DFT results

Formula, Symmetry, System, Theory, Remark, Result, measured
HfSiC2, P63mc, +3% uniaxial strain along [11-20], CHGNet 0.3.0 (machine-learned potential), -, strain energy per atom 5.148 meV/atom; uniaxial normal stress (compression negative) 4.454 GPa, -
WN, P63mc, at 8 GPa, GGA-PBE, -, lowest zone-center optical phonon frequency (negative if imaginary) 80.78 cm^-1, -
ilmenite CdTiO3, -, -, rev-vdW-DF2, doubtful, orientationally averaged effective hole mass (harmonic average) 1.449 m0, -
Pb2HfNbO6, R3m, at 9 GPa, r²SCAN, doubtful: it includes the strain energy of another functional's geometry, ΔH relative to P4/mmm 7.99 meV/atom, -
InOBr, Fddd, -, r2SCAN+D3(BJ)-ATM, -, formation enthalpy -1.14 eV/atom, -
Bi2Cd, I4/mmm, -, DFT-LDA, -, volume per atom 27.0 Å^3/atom, -
Sn4SSe3, Pm, -, GGA-PBEsol, -, theoretical min. direct gap 0.665 eV, "Sn4SSe3 (alloy, Pnma): band gap 0.99 eV (77 K)"
MgCdGe2P4, I-4, +2.4% biaxial strain in the (001) plane, revTPSS, -, orientationally averaged effective hole mass (harmonic average) 0.254 m0, -
Sc2InAl3Mg3O12, Cm, -, HSEsol, -, theoretical VBM–CBM gap 5.27 eV, -
VAlO3, R3c, spins ferromagnetic, r²SCAN, doubtful: it includes the strain energy of another functional's geometry, formation enthalpy -2.88 eV/atom, -
MgCrO4, Cmcm, -, PBEsol+U, -, volume per atom 12.2 Å^3/atom, volume 11.78 Å³/atom (diffraction)
c-Si, -, -, PBE+SOC, without LO-TO splitting, maximum zone-center phonon frequency (no LO-TO splitting) 511 cm^-1, "highest zone-centre phonon 521 cm⁻¹ (diamond, Raman scattering)"